DFT results

A nanosheet of Ni₂PClBr₂ (εyy = +3%, other strain components zero, y in-plane and ⊥ shortest lattice vector) was studied in RPBE, where its net moment equals 0.18 μB per atom.
Ti₃CoNaO₈ (space group Cm) was studied in PBE+U, where its volume equals 11.4 Å³ per atom.
Within PET-OMat-S (machine-learned potential), MoNb₂Si₆ (space group Immm) (remark: without LO-TO splitting) is found to have a top optical phonon of 372 cm⁻¹.
Within PET-OMAD-S (machine-learned potential), HgZn4Se4Te (space group Imm2) (-1.2% biaxial strain in the (001) plane) is found to have an energy relative to the unstrained cell of 1.393 meV/atom and a mean in-plane stress, positive in tension of -0.758 GPa.
Within Tersoff (force field), SiGe (space group Pmma) (at 1.5 GPa) (remark: without LO-TO splitting) is found to have a top optical phonon of 524 cm⁻¹. In experiments on Si0.5Ge0.5 (diamond-type random alloy, Fd-3m), the highest zone-centre phonon is 490 cm⁻¹ (film, 300 K, Raman scattering).
Within SevenNet-0 (machine-learned potential), TaTiSi₄ (space group Amm2) is found to have a volume of 14.8 Å³ per atom.
Within DFT (PBEsol), LuInTa2O8 (space group P2) (-1.5% biaxial strain in the (001) plane) is found to have a hole mass (harmonic mean over directions) of 1.471 m_e, an energy relative to the unstrained cell of 5.316 meV/atom and a mean in-plane stress, positive in tension of -4.341 GPa.
Within DFT (PBE), Pd₄ZrCaAs₂ (space group R-3m) (at 2 GPa) is found to have a density of states within about 0.2 eV of the Fermi level of 0.146 states/eV per atom.
Within MACE-MPA-0 (machine-learned potential), ScGe₂NbO₈ (space group I-4) is found to have an elastic constant C44 of 49.95 GPa, a Poisson's ratio (Hill average) of 0.336, a longitudinal speed of sound in a polycrystal of 7.287 km/s, a transverse speed of sound in a polycrystal of 3.625 km/s and an elastic Debye temperature of 554.8 K.
Within GFN1-xTB (tight binding), Al₇GaAs₈ (space group P-4m2) is found to have a volume of 22.0 Å³ per atom.
RuMoN (space group I-4m2) (at 8 GPa) was studied in DFT (PBE), where its density of states within about 0.2 eV of the Fermi level equals 0.808 states/eV per atom.
Within DFT (PBEsol), CdMgSSe (space group P3m1) ((10-10)-plane biaxial strain: -2.4%) is found to have a calculated smallest direct gap of 1.225 eV.
Ti₂HfPb₃O₉ (space group P4mm) was studied in RPBE (remark: doubtful: it includes the strain energy of another functional's geometry), where its energy of formation equals -2.28 eV per atom.
Within DFT (PBEsol), GaScN₂ (space group P3m1) is found to have a lowest optical phonon at the zone centre (negative if imaginary) of 146.0 cm⁻¹, a mean electronic relative permittivity of 6.605, a long-wavelength refractive index (mean over directions) of 2.570 and a birefringence (extraordinary less ordinary index) of -0.039.
Ni2ZnPb (space group Fm-3m) (on the lattice of Ni2ZnGe) was studied in DFT (PBEsol), where its elastic constant C44 equals 113.2 GPa, its largest spin moment on one atom equals 0.000 μB and its Poisson's ratio (Hill average) equals 0.412.
Within DFT (r2SCAN), MnCd₃ScO₆ (space group R-3c) is found to have a largest spin moment on one atom of 3.710 μB.